Ti4AlInN2 (space group P-3m1), (2,2) superlattice by PET-MAD-S 1.6 (machine-learned potential) => formation energy -1.27 eV/atom
NaLaSn2O6 (space group P4/mmm) by DFT (LDA) => electron effective mass 0.20 m_e
MgCdPbZnTe4 (space group Cm), 1 + 1 superlattice by hybrid DFT (HSE06) => calculated band gap 2.00 eV
MoSe2, nanosheet, bilayer, 180° twist, Se above a hollow site by MACE-MPA-0+D3(BJ) (machine-learned potential) => binding energy of the two layers 0.472 J/m²
K2Pb2PSb (space group P3m1) by DFT (PBE) => electron effective mass 0.27 m_e
SnS2, nanosheet, 180°-twisted bilayer with S directly above non-interfacial S by HSE06+D3(BJ) => electron affinity 5.01 eV
In2SeS, nanosheet, bilayer, 180° twist, Se on top of S by DFT (LDA) (remark: doubtful) => ionization potential 6.34 eV
NiFe (space group P-6m2) by MEAM (force field) => volume 11.5 Å³/atom [measured: NiFe (P4/mmm): volume = 11.49 Å³/atom (diffraction)]
CeCu2SiGe (space group I4mm) by DFT (PBE) => formation energy -0.53 eV/atom
InGaAs2 (space group Pmc21) by MACE-MPA-0 (machine-learned potential) => volume 26.8 Å³/atom
Tl2O, nanosheet by PBEsol+D3(BJ) => ionization potential 4.88 eV
InSbTe3, nanosheet, bilayer, 180° twist, Te on top of Sb by PBE+D3(BJ) (remark: doubtful: the gap is so narrow that the bands may be crossed or inverted) => calculated band gap 0.02 eV
cubic CsPbF3 (space group Pm-3m) by HSE06@PBE => calculated band gap 3.97 eV
Co2Pd2BiSbAs2 (space group Pmm2), (1,1) superlattice by DFT (r2SCAN) => volume 17.5 Å³/atom
YAl2Ge2 (space group P-3m1) by DFT (PBEsol) => lattice constant a 4.237 Å, lattice constant c 6.538 Å, density 4.707 g/cm³, mean distance to the nearest neighbour 2.615 Å, mean distance from Ge to its 4 nearest neighbours 2.533 Å [measured: a = 4.205, c = 6.699 Å (diffraction)]
Fe2SbTe (space group P-6m2) by DFT (r2SCAN) (remark: doubtful: it includes the strain energy of another functional's geometry) => formation energy 0.19 eV/atom
SnSSe, nanosheet, bilayer, 0° twist, S atop S by optB86b-vdW => calculated band gap 0.74 eV
Ti2Mo2CN3 (space group P3m1) by DFT (r2SCAN) (remark: doubtful) => density of states within about 0.4 eV of the Fermi level 0.409 states/eV per atom, spin polarisation near the Fermi level -21.85 %, largest spin moment on one atom 0.565 μB
ZrTe2, sheet, two layers, turned 180°, Te over Te by DFT (r2SCAN) => work function 4.97 eV
MgZnSe2 (space group Pmc21), (1,1) superlattice by BLYP+D3 => formation energy -1.14 eV/atom
VWSi2C4 (space group P3m1), (2,2) superlattice by PET-MAD-S 1.6 (machine-learned potential) => volume 11.2 Å³/atom
HfZr2MoC2N2 (space group Pm), (2,2) superlattice by optB88-vdW => formation energy -0.97 eV/atom
HfTiCO (space group R3m) by DFT (PBEsol) => formation energy -1.88 eV/atom
Sc2InN3 (space group Immm) by DFT (PBE) => calculated band gap 1.16 eV